Simulation summary

We ran LAK on hexagonal Zr5Sn3 (P63/mcm, No. 193) and found that its energy of formation is -0.55 eV per atom. When it is measured, the formation enthalpy is -569.6 kJ/mol (direct synthesis calorimetry). We ran optB86b-vdW on lacunar spinel AlV4S8 (F-43m, No. 216) and found that its volume is 17.0 Å³ per atom. When pyrite-type OsS2 (Pa-3) is calculated with HSEsol, the theoretical band gap is 1.02 eV. When OsS2 (Pa-3) is measured, the optical gap is 2.0 eV (300 K, direct). We ran PBE on tetragonal Be4B (P4/nmm, No. 129) and found that its elastic constant C33 is 311 GPa, its elastic constant C44 is 172 GPa and its elastic constant C66 is 108 GPa.